CuFeS$_{3}$Sr [Cmcm, no. 63] by r²SCAN => magnetization M 0.00 μB/atom
ScZrPt [Fddd] by GGA-PBE => V/N 20.6 Å^3/atom
AsKSr [P$\bar{6}$2m, no. 189] by HSE => calculated VBM–CBM gap 0.97 eV
FeSiZr [Pnma, no. 62], NM calculation by r²SCAN => ρ 6.58 g/cm^3, atomization energy per atom 5.63 eV atom⁻¹, D(E$_{F}$) 0.325 per eV per atom
B$_{2}$BaC$_{4}$ [Ama2, no. 40] by HSE => calculated VBM–CBM gap 0.00 eV
Hf$_{4}$Lu$_{3}$Nb$_{3}$O$_{20}$ [P$\bar{1}$, no. 2] by GGA-PBEsol => ρ 8.91 g/cm^3
ClOPtTh$_{2}$ [P$\bar{3}$m1, no. 164] by r²SCAN+rVV10 => V/N 23.8 Å^3/atom
Mn2Pt5Zn [P4mm] by r²SCAN => calculated VBM–CBM gap 0.00 eV
Cs$_{3}$InSn$_{4}$ [Cmcm, no. 63] by r²SCAN => magnetization M 0.00 μB/atom
Mn$_{2}$RbSSb [I4mm, no. 107] by r²SCAN+rVV10 => V/N 25.6 Å^3/atom
zirconium germanate (ZrGeO$_{4}$) [I4$_{1}$/amd, no. 141] by r²SCAN => magnetization M 0.00 μB/atom
LaPtSi [P213] by r²SCAN => E$_{f}$ -1.25 eV atom⁻¹
Ba$_{2}$Cd$_{15}$Li$_{2}$ [R$\bar{3}$m, no. 166] by r²SCAN => V/N 24.1 Å^3/atom
thallium(I) fluoride (TlF) [P4/nmm, no. 129] by GGA-PBE => calculated E$_{g}$ (direct) 3.65 eV
CuEuFS [P4/nmm, no. 129] by r²SCAN => V/N 16.3 Å^3/atom; vs observed: volume 16.85 Å³/atom (diffraction)
BiCsPb [C222$_{1}$, no. 20] by HSE06 with spin-orbit coupling => minimum direct gap minus fundamental gap from HSE06 with spin-orbit coupling 0.05 eV, spin–orbit lowering of the HSE06 gap E$_{g}$ 0.36 eV
strontium metaborate (SrB$_{2}$O$_{4}$) [Pbcn, no. 60] by r²SCAN => ρ 3.34 g/cm^3, E$_{compound}$ − E$_{competing}$ phases 7 meV atom⁻¹, atomization energy per atom 6.56 eV atom⁻¹
Ni$_{3}$O$_{6}$Sr [Cmcm, no. 63] by r²SCAN+rVV10 => V/N 12.0 Å^3/atom
CrF$_{5}$V [C2/c, no. 15] by GGA-PBE => magnetization M 0.00 μB/atom; vs observed: saturation moment per atom 0.123 μB
F$_{6}$HgRbSc [Pmmm, no. 47], NM calculation by r²SCAN+rVV10 => modulus of rigidity 24.8 GPa, modulus of elasticity 66.4 GPa
Cr6GaGe [Pm-3], no spin by r²SCAN => V/N 11.8 Å^3/atom
MnO$_{6}$Pb$_{2}$Si [P2$_{1}$, no. 4] by r²SCAN+U => ρ 6.26 g/cm^3, E$_{compound}$ − E$_{competing}$ phases 77 meV atom⁻¹
AsMnTi [P$\bar{6}$2m, no. 189] by r²SCAN+rVV10 => E$_{f}$ -0.77 eV atom⁻¹
FeSnTe$_{2}$ [P$\bar{1}$, no. 2] by GGA-PBE => magnetization M 0.00 μB/atom